DFT results

1. BP (boron phosphide) (P-6m2, hexagonal), -3% [1-100] uniaxial strain, lateral dimensions fixed: DFT-LDA (remark: without LO-TO splitting) highest-frequency Γ mode without LO–TO splitting 1052 cm-1; vs expt.: unstrained BP (zinc blende, F-43m): highest zone-centre phonon = 794 cm⁻¹ (300 K, Raman scattering)
2. N6 Ru1 W5 (P-6m2, hexagonal): MACE-MPA-0 (machine-learned potential) (remark: without LO-TO splitting) highest-frequency Γ mode without LO–TO splitting 571 cm-1
3. Cu1 Mo6 Pt1 (Pm-3, cubic): PET-OMAD-S (machine-learned potential) (remark: without LO-TO splitting) highest-frequency Γ mode without LO–TO splitting 258 cm-1
4. PbTe (lead telluride) (P63/mmc, hexagonal), +2.4% (11-20) biaxial strain: rev-vdW-DF2 (remark: without LO-TO splitting) highest-frequency Γ mode without LO–TO splitting 99 cm-1; vs expt.: unstrained PbTe (rocksalt, Fm-3m): highest zone-centre phonon = 31.46 cm⁻¹ (296 K, inelastic neutron scattering)